When rhombohedral sodium manganese(III) oxide (R-3, #148) is calculated with r2SCAN+U, the density is 4.20 g/cm³ and the energy above competing phases is 177 meV/atom. In the lab, NaMnO2 (β, Pmmn) shows a density of 4.2 g/cm³. When tetragonal potassium copper palladium oxide KCuPd2O4 (P42/mmc, #131) is calculated with r2SCAN, the formation energy is -0.8 eV/atom. We ran PBE on orthorhombic strontium hafnium chloride SrHfCl6 (Fddd, #70) and found that its density is 2.86 g/cm³, its energy above competing phases is 10 meV/atom and its cohesive energy is 4.19 eV/atom. When cubic cesium bromodichloride (Pa-3, #205) is calculated with r2SCAN, the net magnetic moment is 0.0 μB/atom. When chalcopyrite copper indium disulfide (I-42d, #122) is calculated with HSE06, the theoretical band gap is 1.3 eV. Experiment gives CuInS2 (I-42d) a band gap of 1.53 eV (chalcopyrite, 300 K). We ran PBE on cubic dysprosium mercury carbide Dy3HgC (Pm-3m, #221) (remark: 4f moments left out) and found that its largest atomic moment is 0.10 μB, its magnetisation is 0.06 T, its size of the spin polarisation at Fermi level is 29 % and its lead of parallel spins over the best other order is 6 meV per magnetic atom. We ran an independent-particle absorption spectrum (PBE, shifted to HSE06's gap) on rhombohedral potassium praseodymium sulfide K3PrS3 (R3c, #161) (gap: HSE06, wavelength: 589, thickness: 500) (remark: 4f levels left out) and found that its theoretical height of the onset of absorption above the band gap is 0.15 eV, its spread of the onset of absorption between polarisations is 0.04 eV, its absorption coefficient at 589 nm is 0.00 per μm, its limiting solar efficiency of a film 500 nm thick is 2.3 %, its refractive index at 589 nm is 2.21 and its birefringence at 589 nm is 0.173. When trigonal rubidium lithium lutetium oxide Rb2Li2Lu2O5 (P3m1, #156) is calculated with r2SCANh, the theoretical band gap is 3.4 eV.